Computed values

1. Y₃GdO₆ [P1̄]: DFT (PBE) formation energy from the elements -3.52 eV/atom
2. RhFeLa₂O₆ [R3̄]: r²SCAN+U formation energy from the elements -2.66 eV/atom
3. Gd₂Ti₂O₇ (gadolinium titanate) [Fd3̄m]: DFT (r2SCAN) formation energy from the elements -3.59 eV/atom; vs experiment: formation enthalpy -3823 kJ/mol, or -3.602 eV/atom (high-temperature oxide melt solution calorimetry)
4. IrLaGe [P2₁3]: DFT (PBE) formation energy from the elements -0.82 eV/atom
5. Sb (elemental antimony) [C2/c]: DFT (PBE) formation energy from the elements 0.09 eV/atom; vs experiment: Sb (amorphous, IV explosive): formation enthalpy 2.54 kcal/mol (298 K)
6. Al₅NaK₄Te₁₀ [I4̄]: HSEsol formation energy from the elements -0.86 eV/atom
7. orthoferrite TmFeO₃: DFT (r2SCAN) formation energy from the elements -2.87 eV/atom
8. LaWN₃ (lanthanum tungsten nitride) [Pna2₁]: r²SCAN+rVV10 formation energy from the elements -1.28 eV/atom